We ran r2SCAN+SOC on Ag3Al5 (P2/m) and found that its volume per atom is 16.4 Å3/atom.

We ran hybrid DFT (HSE06) on In2Al5As6Sb (R3m) (-2.25% biaxial strain in the (0001) plane, other dimensions held) (remark: doubtful: so small a gap may close between the k-points) and found that its calculated electronic band gap is 0.10 eV.

We ran LMBJ on GaAlN2 (P4/mmm) (at 3 GPa) and found that its calculated minimum direct band gap is 3.941 eV.

We ran hybrid DFT (HSE06) on MgTi5 (P-6m2) (under 5 GPa pressure) and found that its calculated electronic band gap is 0.00 eV.

When AlGa2PAs2 (I-4m2) is calculated with hybrid DFT (HSE06), the calculated electronic band gap is 2.12 eV.

We ran DFT (r2SCAN) on SrAgRhH6 (F-43m) and found that its min. optical phonon freq. at Γ (imag. as negative) is 46.14 1/cm, its mean high-frequency relative permittivity is 4.793, its polarization-averaged long-wavelength refractive index is 2.189 and its refractive index difference ne − no is 0.000.

We ran DFT (r2SCAN) on Ca3InAsO3 (P63/mmc) and found that its enthalpy of formation is -1.83 eV atom⁻¹.

When Pb4Bi2O (I4/mmm) is calculated with DFT (r2SCAN) (remark: without LO-TO splitting), the highest optical phonon frequency at Γ is 102 1/cm.

Measurements on AgLaTiO4 (P4/nmm) find a volume of 13.31 Å³/atom (diffraction). We ran PET-MAD-S 1.6 (machine-learned potential) on AgLaTiO4 (P4/nmm) and found that its volume per atom is 13.9 Å3/atom.

We ran hybrid DFT (HSE06) on VNiAs (P-62m) (remark: doubtful: the average over energy may be far from the value at the Fermi level itself, and can even change the other way) and found that its electronic density of states near the Fermi level (within about 0.2 eV) is 0.440 states/eV per atom.

When Mg3Y2Lu (P4/mmm) is calculated with DFT (r2SCAN), the compression modulus is 45 GPa.

When Fe5Co3 (R32) is calculated with DFT-PBEsol, the min. optical phonon freq. at Γ (imag. as negative) is 141.5 1/cm.

We ran MACE-MPA-0 (machine-learned potential) on YScGa2N4 (C2/m) and found that its enthalpy of formation is -0.89 eV atom⁻¹.

When Ir2AuZn4 (Cmmm) is calculated with BLYP, the electronic density of states near the Fermi level (within about 0.2 eV) is 0.261 states/eV per atom.

We ran DFT-PBEsol on HfRuIrAl (F-43m) (remark: without LO-TO splitting) and found that its highest optical phonon frequency at Γ is 283 1/cm.

When GeSe2 (P63mc) (biaxially strained by -4.5% in the (0001) plane, cell otherwise fixed) is calculated with rVV10 (remark: doubtful: it relaxed to a cell whose proportions differ from the given one's by over 8%), the electronic density of states near the Fermi level (within about 0.2 eV) is 0.336 states/eV per atom, the E_strain is 44.63 meV atom⁻¹ and the average in-plane normal stress (+ tensile, − compressive) is -7.554 GPa.